Computed values

- spinel Sn3N4 (Fd-3m, #227), neutral nitrogen vacancy, 28-atom cell: PBE average outward relaxation of the first-neighbor shell around the defect 0.004 angstrom, maximum host-atom displacement 0.153 angstrom
- (0001)-oriented Au3Mg2 surface (P-3m1, #164), 11.2 Å film: PBE+D3(BJ) (remark: doubtful: it includes the strain energy of another functional's geometry) surface energy 1.06 J/m^2
- W2Mo2GeSi7 (Pm), neutral Si vacancy (site 7 of 7), 24-atom cell, from the pure elements: PBEsol formation enthalpy 3.17 eV
- GaAlNAs (R3m, #160), sulfur on the arsenic site, 1 in 7: PBE energy of substitution -1.58 eV
- Mg6As2BiSb (Fmm2), neutral As vacancy, 30-atom cell: PBE+D3(BJ) (remark: doubtful) M_tot per cell 0.000 μ_B, largest atomic spin magnetic moment 0.000 μ_B
- (110)-oriented rock-salt SnSe surface (Fm-3m, #225), 6.3 Å film: WC WF 4.08 eV; vs observed: SnSe (Pnma): work function 3.9 eV
- Hf2CrN3 (P-3m1, #164): PET-OMat-S (machine-learned potential) formation enthalpy -1.36 eV per atom
- (110)-oriented GeCo surface (Pm-3m, #221), 8.3 Å film: PBE calculated energy band gap 0.00 eV; vs observed: bulk GeCo (P213): band gap 0 eV (metallic, no gap)